| Compound | Symmetry | System | Theory | Remark | Result | lab value |
|---|---|---|---|---|---|---|
| Zr2Sn3S3Se7 | Cm | ultrathin sheet, 2 layers | r²SCAN+D3(BJ) | - | cleaving energy 0.31 J/m2 | - |
| NbVGe2Sb2 | P4mm | neutral antimony-on-vanadium antisite (Sb_V), 24-atom cell | r2SCAN meta-GGA | - | D(E) averaged from about 0.4 eV below to about 0.4 eV above E_F 0.406 states/eV per atom | - |
| TiTaCu2Ge4 | P4mm | neutral vacant germanium site (Va_Ge) (next to 4 Ge, 2 Ta and 2 Ti), 32-atom cell, from the pure elements | r2SCAN meta-GGA | - | formation energy E_f 1.09 eV | - |
| Hf2Mo3Si4 | P21/c | (010) surface, 13.4 Å film | DFT (PBEsol) | - | workfunction 3.90 eV | - |
| Mg2ZnSSe2 | Cmc21 | antimony dopant on a selenium site (Sb_Se), 1 in 16 | r2SCAN meta-GGA | - | computed width of the largest electronic gap close to E_F 1.689 eV; computed energy gap between occupied and unoccupied states 0.691 eV | - |
| Ag4CuIn | P4/mmm | magnesium dopant on a silver site (Mg_Ag) (13-fold site), 1 in 16 | HSE06 hybrid DFT | doubtful | substitution energy -0.48 eV | - |
| V2Ti2O7 | P-1 | (010) surface, 10.0 Å film | HSE06 hybrid DFT | - | largest on-site spin moment 1.605 Bohr magnetons | - |
| ordered Ag2HgSnSe0.5S3.5 | P1 | - | r2SCAN meta-GGA | - | average distance d_avg from S to the 4 nearest atoms 2.527 Å | - |
| SrAgIn2 | Cmcm | neutral indium-on-silver antisite (In_Ag), 32-atom cell, from the pure elements | HSE06 hybrid DFT | doubtful: it includes the strain energy of another functional's geometry | formation energy E_f 0.05 eV | - |
| Sr2PtAuAl12 | I4/mmm | - | r²SCAN-L | - | formation enthalpy -0.43 eV atom⁻¹ | - |
| YbH2O2Cl | P21/m | Se substituting for Cl, 1 in 4 | optB88-vdW | doubtful: it includes the strain energy of another functional's geometry | substitution energy 6.01 eV | - |
| Li3IrO4 | P-1 | neutral O vacancy (next to 1 Ir and 5 Li), 32-atom cell, from the pure elements | r2SCAN meta-GGA | - | formation energy E_f 3.62 eV | - |
| TiMo7N8 | P-6m2 | - | r2SCAN meta-GGA | - | formation enthalpy -0.65 eV atom⁻¹ | - |
| CoPtCuAl5 | P4mm | - | r²SCAN+rVV10 | - | total magnetic moment per atom 0.10 μ_B/atom | - |
| KSnFI2 | P21/m | sheet, 1 layer | HSE06+D3 | - | electron affinity (EA) 2.58 eV | - |
| ordered TiTa0.5Nb0.5C2 | Pmmm | neutral tantalum-on-titanium antisite (Ta_Ti), 32-atom cell | HSE06 hybrid DFT | - | D(E) averaged from about 0.4 eV below to about 0.4 eV above E_F 0.227 states/eV per atom | - |
| Ta3Nb3W2C4 | P3m1 | neutral Ta vacancy (site 2 of 3), 48-atom cell | HSE03 | - | D(E) averaged from about 0.4 eV below to about 0.4 eV above E_F 0.358 states/eV per atom | - |
| MnRuNiAl | F-43m | - | DFT (PBEsol) | - | Debye temperature Θ_D from the average sound velocity 500.2 K | - |
| KAsF6 | C2/m | (010) surface, 15.4 Å film | DFT-LDA | doubtful: it includes the strain energy of another functional's geometry | surface energy per unit area 0.14 J/m2 | - |
| TaVPd6 | P4/mmm | hafnium dopant on a tantalum site (Hf_Ta), 1 in 4 | r²SCAN+rVV10 | - | D(E) averaged from about 0.4 eV below to about 0.4 eV above E_F 0.363 states/eV per atom; total spin magnetic moment of the cell 8.089 Bohr magnetons; largest on-site spin moment 2.121 Bohr magnetons | - |
| Y5AuSe4 | I4/m | (100) surface, 9.0 Å film | DFT (PBEsol) | - | D(E) averaged from about 0.2 eV below to about 0.2 eV above E_F 0.606 states/eV per atom | - |
| Al3AsSb2 | P63mc | (10-10) surface, 7.3 Å film | HSE06 hybrid DFT | - | surface energy per unit area 0.55 J/m2 | - |
| InGaAl4P6 | P1 | - | DFT (PBEsol) | - | mean electronic dielectric constant ε_∞ 9.078; polarization-averaged long-wavelength refractive index 3.013 | - |
| ordered LaPt2Ge0.5Si1.5 | P-4m2 | neutral vacant platinum site (Va_Pt) (site 2 of 3), 30-atom cell, from the pure elements | HSE06 hybrid DFT | doubtful: it includes the strain energy of another functional's geometry | formation energy E_f 2.21 eV | - |
| TiMn3Co4 | Im-3m | - | r2SCAN meta-GGA | doubtful | D(E) averaged from about 0.4 eV below to about 0.4 eV above E_F 0.534 states/eV per atom; spin polarization P close to the Fermi level 48.50 %; largest on-site spin moment 3.251 Bohr magnetons; enthalpy of mixing ΔH_mix from the Pm-3m end members TiCo and MnCo -89.14 meV/atom | - |
| LaSnSbO6 | P312 | (11-20) surface, 10.7 Å film | vdW-DF3-opt2 | doubtful: it includes the strain energy of another functional's geometry | surface energy per unit area 1.37 J/m2 | - |
| V3CoNi2Si3 | P3m1 | neutral vacant silicon site (Va_Si) (site 2 of 3), 36-atom cell | DFT (PBEsol) | - | D(E) averaged from about 0.4 eV below to about 0.4 eV above E_F 0.884 states/eV per atom; spin polarization P close to the Fermi level 0.66 %; total spin magnetic moment of the cell 0.770 Bohr magnetons; largest on-site spin moment 0.267 Bohr magnetons | - |
| Cu3V2O8 | - | (001) thin film, about 12 Å thick | HSE06 hybrid DFT | doubtful | total magnetic moment per atom 0.08 μ_B/atom | - |
| LaRh2GaGe | I4mm | aluminum dopant on a gallium site (Al_Ga), 1 in 5 | DFT (PBEsol) | - | substitution energy -0.07 eV | - |
| Sc5SbBi4 | Immm | neutral Bi vacancy (site 1 of 2), 30-atom cell | DFT (PBEsol) | - | D(E) averaged from about 0.4 eV below to about 0.4 eV above E_F 0.340 states/eV per atom | - |
| SrSc4Zn5 | - | (110) film, about 7 Å thick (on the ordered crystal's own axes), with Ca for the outermost Sr | r2SCAN meta-GGA | - | workfunction 3.77 eV | - |
| RbSn2Br5 | Fmmm | sodium dopant on a rubidium site (Na_Rb), 1 in 4 | DD-RSH-CAM | - | computed width of the largest electronic gap close to E_F 3.821 eV; computed energy gap between occupied and unoccupied states 3.821 eV | undoped RbSn2Br5 (I4/mcm): optical gap 3.08 eV (powder, 295 K, diffuse reflectance) |